{"compound": "AgCu₅Sn₂", "space_group": "Amm2, #38", "method": "DFT-PBEsol", "formation energy [eV/atom]": 0.03}
{"compound": "W₂SnGeO₈", "space_group": "Cmm2, #35", "method": "TPSS", "remark": "doubtful: it includes the strain energy of another functional's geometry", "formation energy [eV/atom]": -1.71}
{"compound": "ScGa2AlSe6", "space_group": "R3", "method": "DFT-PBE", "formation energy [eV/atom]": -0.80}
{"compound": "TaCrN₂", "space_group": "P3̄m1, #164", "method": "SevenNet-l3i5 (machine-learned potential)", "formation energy [eV/atom]": -0.57}
{"compound": "NiAs-type chromium antimonide", "space_group": "P6₃/mmc, #194", "method": "DFT (r2SCAN)", "remark": "doubtful: it includes the strain energy of another functional's geometry", "formation energy [eV/atom]": -0.07, "expt.": "formation enthalpy = -0.031 eV per atom (give or take 0.028, at 298 K, by direct synthesis calorimetry)"}
{"compound": "ordered Ti₀.₅Hf₀.₅S₂", "space_group": "Cmmm, #65", "method": "DFT-PBEsol", "formation energy [eV/atom]": -1.34}
{"compound": "ordered WSe₀.₂₅Te₁.₇₅", "space_group": "Pm, #6", "method": "DFT (LDA)", "remark": "doubtful: it includes the strain energy of another functional's geometry", "formation energy [eV/atom]": -0.15}
{"compound": "ordered Sn₀.₂₅Si₀.₇₅O₂", "space_group": "Immm, #71", "method": "SevenNet-l3i5 (machine-learned potential)", "formation energy [eV/atom]": -2.25}
{"compound": "copper(I) bromide (CuBr)", "space_group": "P6₃mc, #186", "method": "DFT (LDA)", "remark": "doubtful: it includes the strain energy of another functional's geometry", "formation energy [eV/atom]": -0.43, "expt.": "CuBr (sphalerite, F-43m): formation enthalpy = -104.6 kJ/mol"}
{"compound": "NbW₂MoS₈", "space_group": "Pmm2, #25", "method": "LAK", "remark": "doubtful: it includes the strain energy of another functional's geometry", "formation energy [eV/atom]": -0.94}
{"compound": "ordered ZnSe₀.₅Te₀.₅", "space_group": "R3m, #160", "method": "DFT-PBEsol", "formation energy [eV/atom]": -0.51}
{"compound": "Bi₂AsSe₃", "space_group": "P3m1, #156", "method": "PBE+D3(BJ)", "formation energy [eV/atom]": -0.26}
{"compound": "Pb₂SnTiO₆", "space_group": "R3m, #160", "method": "r2SCAN+rVV10", "remark": "doubtful: it includes the strain energy of another functional's geometry", "formation energy [eV/atom]": -2.20}
{"compound": "RuNiSi₄", "space_group": "P4/mmm, #123", "method": "LAK", "formation energy [eV/atom]": -0.21}
{"compound": "Mn₃Co₂Ni", "space_group": "P3̄m1, #164", "method": "SevenNet-0 (machine-learned potential)", "formation energy [eV/atom]": -0.02}
{"compound": "AlV₂O₄", "space_group": "Fd3̄m, #227", "system": "initial structure: Fd-3m", "method": "DFT-PBEsol", "remark": "doubtful", "formation energy [eV/atom]": -2.42}
{"compound": "Fe₄Co₅Zn₃O₁₆", "space_group": "P4̄m2, #115", "method": "PBE+U", "formation energy [eV/atom]": -1.59}
{"compound": "ZrCrO₂", "space_group": "P6̄, #174", "method": "DFT-PBE", "formation energy [eV/atom]": -1.82}
{"compound": "TaTiCN", "space_group": "R3m, #160", "method": "revTPSS", "remark": "doubtful: it includes the strain energy of another functional's geometry", "formation energy [eV/atom]": -1.20}
{"compound": "K₂MgZrO₄", "space_group": "F4̄3m, #216", "method": "DFT-PBE", "formation energy [eV/atom]": -2.31}
{"compound": "SnGeSi10", "space_group": "Cm", "method": "DFT (r2SCAN)", "remark": "doubtful: it includes the strain energy of another functional's geometry", "formation energy [eV/atom]": 0.06}
{"compound": "MoRuSe₂Te₂", "space_group": "P2/m, #10", "method": "DFT-PBE", "formation energy [eV/atom]": -0.21}
{"compound": "Pb₂TiSiO₆", "space_group": "Fm3̄m, #225", "method": "DFT-PBE", "formation energy [eV/atom]": -2.07}
{"compound": "MnCoIr", "space_group": "Imma, #74", "method": "DFT (r2SCAN)", "remark": "not the ground state; doubtful: it includes the strain energy of another functional's geometry", "formation energy [eV/atom]": -0.06}